SeO3 (P-421c): theory against experiment

Volume. Calculations give 15.43 Å³/atom with SevenNet-l3i5+D3(BJ) (machine-learned potential), 14.61 Å³/atom with r2SCAN+D3(BJ) and 15.26 Å³/atom with rev-vdW-DF2. In the lab it is 15.32 Å³/atom (diffraction).

Lattice constant a. Calculations give 9.599 Å with r2SCAN+D3(BJ). Experiment gives 9.636 Å (diffraction).

Density. Calculations give 3.607 g/cm³ with r2SCAN+D3(BJ). Measurements give 3.44 g/cm³.